Calculated properties

orthorhombic InSn3Y2 (No. 65) / r2SCAN / mean atomic volume: 26 Å³ per atom
trigonal INdPt (No. 164) / r²SCAN+rVV10 / mean atomic volume: 31 Å³ per atom
CdP2Si chalcopyrite / optB86b-vdW / mean atomic volume: 21 Å³ per atom
NaZnGe (Imm2) / r2SCAN / mean atomic volume: 19 Å³ per atom
monoclinic As2Rh (No. 14) / HSE06 / mean atomic volume: 17 Å³ per atom
cubic Sb3Se3Te (No. 217) / r²SCAN+rVV10 / mean atomic volume: 29 Å³ per atom
triclinic Ba2O24Ti11 (No. 1) / r²SCAN+rVV10 / mean atomic volume: 12 Å³ per atom
cubic GeLi2Pd (No. 216) / PBEsol / mean atomic volume: 13 Å³ per atom
rhombohedral AsBi3S3 (No. 160) / r²SCAN+D4 / mean atomic volume: 28 Å³ per atom
trigonal F3Y (No. 165) / r²SCAN0 / mean atomic volume: 11 Å³ per atom [lab value: F3Y (Pnma): volume = 11.95 Å³/atom (diffraction)]
TiRuO4 (Cmmm) / r2SCAN / mean atomic volume: 11 Å³ per atom
monoclinic Ca3STe2 (No. 15) / r²SCAN+rVV10 / mean atomic volume: 29 Å³ per atom
Mg4V2O9 (P-3c1) / r2SCAN / mean atomic volume: 10 Å³ per atom
Y6GaSi2 (P-62m) / PBEsol / mean atomic volume: 25 Å³ per atom
orthorhombic ordered Mg2.5Zn0.5N2 (No. 59) / r2SCAN / mean atomic volume: 12 Å³ per atom
bcc Mo / r2SCAN / mean atomic volume: 16 Å³ per atom [lab value: volume = 15.58 Å³/atom (diffraction)]
trigonal AlNi3O6 (No. 164) / r²SCAN+U / mean atomic volume: 10 Å³ per atom
cubic GePtSr (No. 198) / r2SCAN / mean atomic volume: 24 Å³ per atom
orthorhombic Cd4Ge2O10 (No. 44) / r2SCAN / mean atomic volume: 18 Å³ per atom
Y3AlS6 (Pnnm) / r2SCAN / mean atomic volume: 20 Å³ per atom
orthorhombic Ba2Lu2O5 (No. 46) / r2SCAN / mean atomic volume: 18 Å³ per atom
TaNbO2N2 (C2/m) / r2SCAN / mean atomic volume: 14 Å³ per atom
orthorhombic In2IrLa (No. 63) / PBEsol / mean atomic volume: 23 Å³ per atom
monoclinic N5Th6 (No. 12) / r2SCAN / mean atomic volume: 19 Å³ per atom